TASK predicts that orthorhombic Be₂HgZnSeTe₃ (space group Pmm2, No. 25) has a calculated smallest direct gap of 2.167 eV.
PBEsol predicts that MgLi2SiS4 (space group I-42m) (on the lattice of MgLi2SiSe4) has a calculated smallest direct gap of 2.838 eV.
HSE06 gives cubic Li₂ZnSi (space group F4̄3m, No. 216) a calculated smallest direct gap of 1.772 eV.
LDA gives triclinic C₂₆H₃₄N₄ (space group P1̄, No. 2) (pressure: 1 GPa) a calculated smallest direct gap of 1.530 eV.
HSE06 gives trigonal B₂Al₂NP₃ (space group P3m1, No. 156) a calculated smallest direct gap of 0.497 eV.
MN15-L predicts that AgGa2PSe2 (space group I-4m2) (+1% biaxial strain in the (001) plane) has a calculated smallest direct gap of 1.055 eV.
GW (G0W0 from PBEsol) predicts that monoclinic C₄H₄O₂ (space group P2₁, No. 4) (+3% biaxial (001) strain at constant perpendicular cell length) has a calculated smallest direct gap of 7.033 eV.
PBEsol gives monoclinic La₂ZnPtO₆ (space group C2/m, No. 12) a calculated smallest direct gap of 1.722 eV.
HSE12s predicts that Hg6TeSe5 (space group P1) has a calculated smallest direct gap of 1.073 eV.
DD-r2SCANH predicts that tetragonal Ac₂HfN₂S₂ (space group I4/mmm, No. 139) has a calculated smallest direct gap of 2.157 eV.
r2SCAN0 predicts that C12H12N2Te2 (space group P-1) (at 1 GPa) has a calculated smallest direct gap of 2.873 eV.
HLE17 gives monoclinic C₂H₄N₂O₂ (space group P2₁/c, No. 14) a calculated smallest direct gap of 4.236 eV.
HSEsol gives monoclinic Sb₂AsS₂ (space group C2/m, No. 12) (biaxial ε∥ = +2.25%, (001) plane) a calculated smallest direct gap of 0.687 eV.
HSE06 gives orthorhombic PbSnO₂ (space group Pmmn, No. 59) a calculated smallest direct gap of 0.884 eV and a median energy of the optical transitions of 3.620 eV.
HSE06 predicts that trigonal BeCdHgSe₃ (space group P3m1, No. 156) (biaxial ε∥ = -1%, (0001) plane) has a calculated smallest direct gap of 1.177 eV, a hole mass (harmonic mean over directions) of 0.272 m_e, an energy relative to the unstrained cell of 1.509 meV/atom and a mean in-plane stress, positive in tension of -0.890 GPa.
mTASK predicts that tetragonal Sn₂ZrPbO₆ (space group P4mm, No. 99) has a calculated smallest direct gap of 3.585 eV.
GW (G0W0 from HSE06) gives 2H-YCuO2 (space group P63/mmc) a calculated smallest direct gap of 4.296 eV.
PBEsol predicts that trigonal Zn₈S₅Se₂Te (space group P3m1, No. 156) has a calculated smallest direct gap of 0.153 eV.
PBEsol gives rhombohedral Li₅HF₄ (space group R3̄m, No. 166) a calculated smallest direct gap of 5.641 eV.
r2SCAN predicts that orthorhombic Hg₂Cd₃Se₄Te (space group Imm2, No. 44) (biaxial ε∥ = -2%, (100) plane) (remark: doubtful: the gap is so narrow that the bands may be crossed or inverted) has a calculated smallest direct gap of 0.095 eV.
PBEsol gives monoclinic RbSc₅Te₈ (space group C2/m, No. 12) (+2% strain applied along the [100] axis) (remark: doubtful: the gap is so narrow that the bands may be crossed or inverted) a calculated smallest direct gap of 0.325 eV.
In experiments on Ba2CaWO6 (I4/m), the band gap is 3.6 eV (powder, diffuse reflectance). HSE06 gives double perovskite barium calcium tungstate (space group Fm3̄m, No. 225) a calculated smallest direct gap of 3.922 eV.
B3PW91 gives hexagonal CHBr₃ (space group P6₃, No. 173) (pressure: 8 GPa) a calculated smallest direct gap of 4.908 eV.
HSE06 predicts that tetragonal CaHfN₂ (space group I4₁/amd, No. 141) has a calculated smallest direct gap of 1.078 eV and a hole mass (harmonic mean over directions) of 0.408 m_e.
sX-LDA predicts that orthorhombic C₅H₇I₂N₅ (space group Pnma, No. 62) has a calculated smallest direct gap of 2.608 eV.
DD-r2SCANH predicts that Al2BAs3 (space group Imm2) (+1.5% shear strain between [001] and [100]) has a calculated smallest direct gap of 1.813 eV.
r2SCAN predicts that monoclinic Ga₄Sb₃PS₄ (space group Cm, No. 8) has a calculated smallest direct gap of 0.693 eV.
LDA predicts that rhombohedral GST124 (GeSb₂Te₄) (space group R3m, No. 160) (+2.4% strain applied along the [112̄0] axis) has a calculated smallest direct gap of 0.246 eV.
In experiments on unstrained Ag3AsO4 (P-43n), the band gap is 1.55 eV (powder, diffuse reflectance). HSE06 predicts that Ag3AsO4 (space group P-43n) (-3% biaxial strain in the (001) plane) (remark: doubtful) has a calculated smallest direct gap of 1.208 eV.
GW (G0W0 from r2SCAN) gives tetragonal lithium orthoantimonate (Li₃SbO₄) (space group I4/mmm, No. 139) a calculated smallest direct gap of 4.572 eV.
When BiSeI (Pnma) is measured, the smallest direct gap is 1.39 eV (film, room-temperature photoluminescence peak). HSE06+D3(BJ) gives monoclinic bismuth selenoiodide (BiSeI) (space group P2₁/m, No. 11) a calculated smallest direct gap of 2.118 eV.
HSEsol gives monoclinic Cs₂TiF₂Cl₄ (space group C2/m, No. 12) a calculated smallest direct gap of 3.529 eV and a median energy of the optical transitions of 10.83 eV.